First-principles data

At the r²SCAN linear response, mean field level, KMnP (P4/nmm) shows a mean-field Néel temperature by linear response of 1228 K. At the r2SCAN meta-GGA level, tetragonal SnWO₄ (I4₁/amd) shows a volume of 16.6 Å³ per atom. When SnWO4 (Pnna) is measured, the volume is 13.65 Å³/atom (diffraction). At the r²SCAN+rVV10 level, tetragonal K₂GdF₅ (I4mm) shows a largest atomic moment of 6.77 μB, a magnetisation of 0.36 T and a lead of parallel spins over the best other order of 0.0 meV per magnetic atom. According to r2SCAN meta-GGA, tetragonal Mn₂Zn (I4/mmm) has a largest atomic moment of 3.72 μB, a magnetisation of 0.00 T, a size of the spin polarisation at Fermi level of 0.0 % and a lead of parallel spins over the best other order of -100 meV per magnetic atom. At the r²SCAN+rVV10 level, defect chalcopyrite HgIn₂Te₄ shows a formation energy of -0.38 eV per atom. At the DFT (PBE) level, trigonal CaBr₂ (P-3m1) shows a density of 2.90 g/cm³, an energy above competing phases of -1210 meV/atom and a cohesive energy of 3.63 eV/atom. Experimentally, CaBr2 (Pnnm) has a cohesive energy of 3.76 eV per atom (heats of formation). Experimentally, CaBr2 (orthorhombic, Pnnm) has a density of 3.353 g/cm³ (298 K). According to r2SCAN meta-GGA, tetragonal LiAgI₂ (P4/nmm) has a net magnetic moment of 0.00 μB per atom. According to r2SCAN meta-GGA, trigonal BaZn₂As₂ (P-3m1) has a shear modulus of 35 GPa and a Young's modulus of 87 GPa. At the DFT (PBE) level, perovskite Ti₃AlC shows a shear modulus of 102 GPa and a Young's modulus of 250 GPa. In the lab, it shows a shear modulus of 83.4 GPa (powder) and a Young's modulus of 208.9 GPa (powder). According to DFT (PBE), orthorhombic perovskite NaMgH₃ has a density of 1.49 g/cm³ and a cohesive energy of 2.09 eV/atom. At the HSEsol level, monoclinic TlAlSi₂Te₆ (C2) shows a formation energy of -0.21 eV per atom. At the DFT (PBE) level, rhombohedral RbTlO₂ (R-3m) shows a formation energy of -0.95 eV per atom.